Computed values

HfSe$_{2}$Te$_{2}$Ti (space group P3m1) by HSE06+D3(BJ) → density of states within about 0.2 eV of the Fermi level 0.207 states/eV per atom, shear modulus (Hill average) 30.46 GPa, Young's modulus (Hill average) 72.54 GPa, elastic constant C11 98.91 GPa, elastic constant C12 16.04 GPa, elastic constant C13 15.97 GPa
NNb (space group R3m) by GGA-PBEsol → density of states within about 0.2 eV of the Fermi level 0.470 states/eV per atom, mean Fermi velocity 3.315 10⁵ m/s, Drude plasma energy (mean over directions) 3.977 eV, Drude plasma energy (in the basal plane) 4.457 eV, Drude plasma energy (along c) 2.776 eV, resistivity times mean free path, ρλ (mean over directions) 13.41 10⁻¹⁶ Ω m² [observed: NNb (Fm-3m): plasma energy 7.17 eV (film, 295 K, Drude-Lorentz fit to published optical spectra), plasma energy 10.6 eV (film, ellipsometry)]
In3AlN3Sb (space group P3m1) by rMS-RPBEl → density of states within about 0.2 eV of the Fermi level 0.119 states/eV per atom
Pt$_{3}$W (space group P6$_{3}$/mmc) by HISS (remark: doubtful) → density of states within about 0.2 eV of the Fermi level 0.386 states/eV per atom